formula, symmetry, system, theory, average volume per atom [Å3/atom], experiment
monoclinic Sr2ZrRuO6, C2/m, -, PBE, 13, -
cubic MoCd3, Pm-3m, -, r²SCAN, 19, -
trigonal Zn6SeS2Te3, P31m, -, Stillinger-Weber (force field), 25, -
monoclinic CoCuGeSi, Pm, "ε_[010] = +0.8%, uniaxial", PBEsol, 13, -
monoclinic ordered CdS0.8Se0.2, Cm, (010) plane strained biaxially by +3%, PET-OMAD-S (machine-learned potential), 26, -
cubic CsPbBr3, Pm-3m, -, PBEsol+D3, 39, volume 40.45 Å³/atom (diffraction)
cubic Be2C (beryllium carbide), Fm-3m, -, PBEsol, 7, volume 6.77 Å³/atom (diffraction)
orthorhombic InLiO, Pmmm, at p = 15 GPa, PET-OMat-S (machine-learned potential), 12, -